- tetragonal TiRuPdGa [I-4m2]: r²SCAN ab-plane ρ × λ 135.7 10⁻¹⁶ Ω m², ρλ along the c-axis 5.675 10⁻¹⁶ Ω m²
- BaBiPO6 [P312]: DD-RSH-CAM calculated direct gap E_g,dir 4.391 eV
- rhombohedral Ag4LiI5 [R-3m]: GGA-PBEsol (remark: doubtful) hole eff. mass (directional harmonic avg.) 0.698 m0
- trigonal ZrNb2ReS8 [P3m1]: r2SCAN+D3(BJ) (remark: doubtful; without LO-TO splitting) highest optical phonon frequency at Γ 408 cm-1
- MgCdZnS3 [Cm]: MS0 heat of formation -1.02 eV/atom
- tetragonal RhCo5 [P4/mmm], fixed RhCu5 cell: GGA-PBEsol net spin moment 1.53 μB/atom
- rhombohedral CaCdO2 [R-3m]: B3PW91 calculated direct gap E_g,dir 4.112 eV [lab value: Cd0.5Ca0.5O (alloy, Fm-3m): optical gap = 2.83 eV]
- tetragonal KLiCdS2 [I-4m2]: LDA heat of formation -1.21 eV/atom